Simulation summary

Calculations on CaHg2Zn2Se5 (I-4m2, no. 119) with GGA-PBEsol yield a theoretical band gap of 0.41 eV.
Calculations on La3Y3Bi3Te2Se (Cm, no. 8) (P = 3 GPa) with HISS yield a D(E) averaged from about 0.4 eV below to about 0.4 eV above E_F of 0.361 states/eV per atom.
With r²SCAN+SOC, we obtain for BeCu2SnS4 (I-42m, no. 121) a volume of 18.3 A^3/atom.
Calculations on ZnZrO3 (zinc zirconate) (Pnma, no. 62) with r²SCAN yield a density ρ of 5.931 g/cm³, a mean distance to the closest neighbouring atom of 2.019 Å, a length of lattice vector a of 5.407 Å, a b-axis lattice constant of 7.930 Å, a cell length c of 5.344 Å and an average Zn-site bond length (8 nearest neighbors) of 2.435 Å.
With r²SCAN, we obtain for Co4Si (I4/m, no. 87) (uniaxial [001] strain of -1%) a theoretical band gap of 0.00 eV.
With r²SCAN+SOC, we obtain for damiaoite (PtIn2) (uniaxial [110] strain of +0.75%) a volume of 21.9 A^3/atom. When unstrained PtIn2 (Fm-3m) is measured, the volume is 21.37 Å³/atom (diffraction).
With r²SCAN, we obtain for BaSnF6 (Fm-3m) (+1.6% biaxial strain in the (001) plane) a minimum optical phonon frequency ω_min at the Γ point (imaginary modes negative) of 34.29 cm-1, a direction-averaged optical dielectric constant of 1.774, a long-wavelength refractive index n_∞ averaged over polarisation directions of 1.332 and a birefringence (n_e − n_o) of 0.003.
Calculations on GaBP2 (R3m, no. 160) ((0001) in-plane biaxial strain of +2%) with GW (G0W0@r²SCAN) yield a theoretical direct band gap of 1.932 eV.
Calculations on ordered Sc0.5In0.5YN2 (C2/m, no. 12) with GGA-PBEsol yield an ε(0) of 49.3.
Calculations on Ag2CdGeS4 (I-4, no. 82) ((001) in-plane biaxial strain of +1.5%) with GGA-PBEsol yield a strain-induced change in total energy of 1.556 meV/atom and a mean in-plane stress σ_∥ (positive = tensile) of 0.737 GPa.
Calculations on Ca2Ag3Ga (Cm, no. 8) with PBEsol+D3(BJ) yield a D(E) averaged from about 0.2 eV below to about 0.2 eV above E_F of 0.550 states/eV per atom.
With PET-OMat-S (machine-learned potential), we obtain for NiCuTe (F-43m) (-1% biaxial strain in the (001) plane) a strain-induced change in total energy of 0.700 meV/atom and a mean in-plane stress σ_∥ (positive = tensile) of -0.630 GPa.
Calculations on Ag2TiSe3 (Imm2, no. 44) (lattice parameters set to Ag2SnSe3 values) with HSE yield a theoretical band gap of 1.72 eV.
Calculations on Ta2Nb5 (I4/mmm, no. 139) with r²SCAN+D3(BJ)-ATM yield a D(E) averaged from about 0.2 eV below to about 0.2 eV above E_F of 1.386 states/eV per atom.
Calculations on ScAlSi (I41md, no. 109) with SevenNet-l3i5 (machine-learned potential) (remark: without LO-TO splitting) yield an ω_max(Γ) of 477 cm-1.
Calculations on KH2N (P21/m, no. 11) with DD-RSH-CAM yield a theoretical band gap of 5.82 eV.
With r²SCAN, we obtain for TiIrBi (F-43m, no. 216) (P = 2 GPa) (remark: without LO-TO splitting) an ω_max(Γ) of 209 cm-1.
With GGA-PBEsol, we obtain for Cu2CdSiSSe3 (Cm, no. 8) (uniaxial [100] strain of +0.8%) (remark: without LO-TO splitting) an ω_max(Γ) of 452 cm-1.
With PET-OMat-S (machine-learned potential), we obtain for CsNa2BiBr6 (R3, no. 146) ((0001) in-plane biaxial strain of -2.4%) a volume of 36.4 A^3/atom.
Calculations on Ta2SiGe (Cmmm) with PET-OMat-S (machine-learned potential) yield a bulk elastic modulus of 160 GPa.
With r²SCAN, we obtain for Mg2CdSc6In3 (C2/m, no. 12) a minimum distance from Cd to its nearest neighbors of 3.090 Å and a distance from cadmium to the furthest atom in its first coordination sphere of 3.314 Å.
With DFT-LDA, we obtain for ordered Ge0.4Sn0.6 (R3m, no. 160) a bulk elastic modulus of 53 GPa.
With r²SCAN+D3(BJ)-ATM, we obtain for ordered Ga0.75Al0.25Sb (Amm2, no. 38) a volume of 28.6 A^3/atom.
With r²SCAN, we obtain for SiS2 (silicon disulfide) (Fdd2, no. 43) (remark: doubtful: two programs disagree under PBEsol) a length of lattice vector a of 10.79 Å and a cell length c of 7.787 Å.